Simulation summary

crystal  space group  measured  functional  remark  result
Pt  Fm3̄m  shear modulus = 61 GPa (fcc), Young's modulus = 172 GPa (fcc), C11 = 358 GPa (extrapolated to 0 K), C12 = 251 GPa (fcc), C44 = 76 GPa (fcc), Poisson's ratio = 0.39  EAM (force field)  -  modulus of rigidity (Hill average) 42.99 GPa; Young's modulus E in the Hill approximation 121.6 GPa; C11 264.8 GPa; C12 222.5 GPa; C44 68.95 GPa; Poisson's ratio (Hill) 0.414
CuAu-ordered InGaP₂  -  -  GFN1-xTB (tight binding)  -  modulus of rigidity (Hill average) 32.92 GPa; Young's modulus E in the Hill approximation 85.74 GPa; C11 122.8 GPa; C12 36.38 GPa; C13 57.21 GPa; C33 102.8 GPa
In₄P₂AsSb  Cm  -  DFT-PBEsol  doubtful  modulus of rigidity (Hill average) 26.87 GPa; Young's modulus E in the Hill approximation 69.56 GPa; Poisson's ratio (Hill) 0.294; empirical Vickers hardness estimate 4.057 GPa; longitudinal wave speed c_L in a polycrystal 4.177 km s⁻¹; v_t (polycrystal) 2.255 km s⁻¹
FeAu₄  R3̄m  -  MACE-MPA-0 (machine-learned potential)  -  modulus of rigidity (Hill average) 17.83 GPa; Young's modulus E in the Hill approximation 51.14 GPa; C11 153.0 GPa; C12 119.9 GPa; C13 109.0 GPa; C33 174.4 GPa
CuAu-I ordered InGaAs₂  P4̄m2  -  MACE-MPA-0 (machine-learned potential)  -  modulus of rigidity (Hill average) 24.59 GPa; Young's modulus E in the Hill approximation 64.31 GPa; C11 93.85 GPa; C12 23.26 GPa; C13 47.07 GPa; C33 79.29 GPa
LuScGaAlO₆  Cm  -  MACE-MPA-0 (machine-learned potential)  -  modulus of rigidity (Hill average) 68.46 GPa; Young's modulus E in the Hill approximation 172.9 GPa
TiWCu₄  F4̄3m  -  EAM (force field)  -  modulus of rigidity (Hill average) 66.31 GPa; Young's modulus E in the Hill approximation 173.9 GPa; C11 223.5 GPa; C12 119.2 GPa; C44 77.88 GPa; Poisson's ratio (Hill) 0.312
MnGe₃Se₃Te  P4/mmm  -  MACE-MPA-0 (machine-learned potential)  not the ground state  modulus of rigidity (Hill average) 33.15 GPa; Young's modulus E in the Hill approximation 84.27 GPa; C11 140.1 GPa; C12 19.03 GPa; C13 22.21 GPa; C33 145.2 GPa
Co₆ZrSiGe₅  P6mm  -  PET-OMat-S (machine-learned potential)  -  modulus of rigidity (Hill average) 97.64 GPa; Young's modulus E in the Hill approximation 246.6 GPa; C11 294.9 GPa; C12 94.08 GPa; C13 93.90 GPa; C33 426.0 GPa
NaLiLa₂Sn₄O₁₂  Pm  -  MACE-MPA-0 (machine-learned potential)  -  modulus of rigidity (Hill average) 72.50 GPa; Young's modulus E in the Hill approximation 183.2 GPa; Poisson's ratio (Hill) 0.263; longitudinal wave speed c_L in a polycrystal 6.053 km s⁻¹; v_t (polycrystal) 3.431 km s⁻¹; elastic Debye temperature θ_D 481.4 K
Mn₃Fe₅  Cmm2  -  MACE-MPA-0 (machine-learned potential)  -  modulus of rigidity (Hill average) 85.42 GPa; Young's modulus E in the Hill approximation 210.4 GPa
Pd₃Ni₃GeSi₂  Pm  -  PET-OMat-S (machine-learned potential)  -  modulus of rigidity (Hill average) 52.29 GPa; Young's modulus E in the Hill approximation 142.1 GPa
Ba3HfSn2O9  Cmmm  -  MACE-MPA-0 (machine-learned potential)  -  modulus of rigidity (Hill average) 86.54 GPa; Young's modulus E in the Hill approximation 215.1 GPa; Poisson's ratio (Hill) 0.243; longitudinal wave speed c_L in a polycrystal 5.902 km s⁻¹; v_t (polycrystal) 3.440 km s⁻¹; elastic Debye temperature θ_D 463.6 K
BiTaCl₈  P2  -  PET-OMat-S+D3(BJ) (machine-learned potential)  -  modulus of rigidity (Hill average) 4.40 GPa; Young's modulus E in the Hill approximation 11.44 GPa; Poisson's ratio (Hill) 0.300
SnGeSSe  R3m  -  PET-OMAD-S (machine-learned potential)  -  modulus of rigidity (Hill average) 25.43 GPa; Young's modulus E in the Hill approximation 64.31 GPa; C11 90.18 GPa; C12 27.06 GPa; C13 33.51 GPa; C33 52.11 GPa
Cd₂Hg₃S₃Se₂  R3m  -  Stillinger-Weber (force field)  -  modulus of rigidity (Hill average) 27.14 GPa; Young's modulus E in the Hill approximation 70.60 GPa; C11 97.51 GPa; C12 40.70 GPa; C13 37.92 GPa; C33 102.9 GPa